F6 Na1 Rh1 (R3̄), biaxial ε_∥ = -2.4%, (0001) plane; r²SCAN; a-axis length: 5.016 Å; lattice parameter c: 15.04 Å; density: 3.646 g/cm³; mean nearest-neighbour (NN) spacing: 1.918 Å; minimum first-shell distance around Rh: 1.866 Å; maximum distance from Rh to its first-shell neighbors: 1.866 Å; vs observed: unstrained F6 Na1 Rh1 (R-3): a = 5.24, c = 14.62 Å (powder XRD)
Hg3 Mg1 S1 Se1 Te2 (Pm); GGA-PBEsol; lowest ω_opt(Γ) (< 0 if imaginary): 13.83 cm⁻¹
Cd2 Mg1 S1 Se2 (Immm); r²SCAN; a-axis length: 3.922 Å; cell length b: 5.537 Å; lattice parameter c: 11.80 Å; density: 5.692 g/cm³; mean nearest-neighbour (NN) spacing: 2.728 Å; average distance between S and its 6 nearest neighbours: 2.737 Å
C1 Mo2 Zr1 (Cmmm); r²SCAN; ΔE_f: -0.25 eV atom⁻¹
K1 Sc1 Te2 (P3̄m1); GGA-PBEsol; elastic stiffness c13: 18.59 GPa; elastic stiffness c33: 62.87 GPa; elastic stiffness c44: 19.61 GPa; VRH Poisson's ratio: 0.254; v_L (polycrystal): 3.634 km/s; speed of sound (shear waves, polycrystal): 2.086 km/s
GaNbO4 (F-43m); DD-RSH-CAM; computed E_g^dir: 9.436 eV
Ag1 Au1 Mg2 (Fm3̄m); r²SCAN; cell volume per atom: 17.6 Å³ per atom
Cr1 Mn2 Ni1 (Fm3̄m), biaxial ε_∥ = +1.2%, (001) plane; PET-OMat-S (machine-learned potential); strain energy: 1.167 meV atom⁻¹; mean in-plane stress σ_∥ (positive = tensile): 1.434 GPa
As1 Ga2 In2 P3 (R3m), at p = 2 GPa; SOGGA; lowest ω_opt(Γ) (< 0 if imaginary): 35.57 cm⁻¹
B2 Nb1 (R3̄m); LDA; computed E_gap: 0.00 eV; vs observed: B2 Nb1 (P6/mmm): band gap 0 eV (a metal, no gap)
C5 Hf2 Si3 (Imm2); r²SCAN; lowest ω_opt(Γ) (< 0 if imaginary): 114.4 cm⁻¹
BaY (P63/mmc); r2SCAN+SOC (remark: doubtful); average v_F: 2.310 10⁵ m/s